Computed values

With DFT-HSE06, we obtain for chalcopyrite ZnSiP2 in I-42d a frequency of the highest optical mode at Γ calculated with the HSE06 hybrid functional, neglecting LO–TO splitting of 499 cm^-1, a HSE06 IIR of the most intense line of 619 km/mol per formula unit, a volume-normalised total infrared band strength at the HSE06 level of 17.54 km/mol per Å³, a HSE06 IR intensity ratio I_max/ΣI of 46 % and a strongest IR-active phonon frequency from the HSE06 hybrid functional of 498 cm^-1. Experimentally, it has a highest zone-centre phonon of 494 cm⁻¹ (optical phonon spectroscopy). With DFT-r2SCAN, we obtain for Pd2Zn in Pnma a G of 52 GPa and a tensile modulus of 142 GPa. Calculations on Er3AlC in Pm-3m with DFT-r2SCAN yield a heat of formation of -0.6 eV/atom. With DFT-r2SCAN, we obtain for LaTi4S8 in R-3m a volume of 22 Å³ per atom.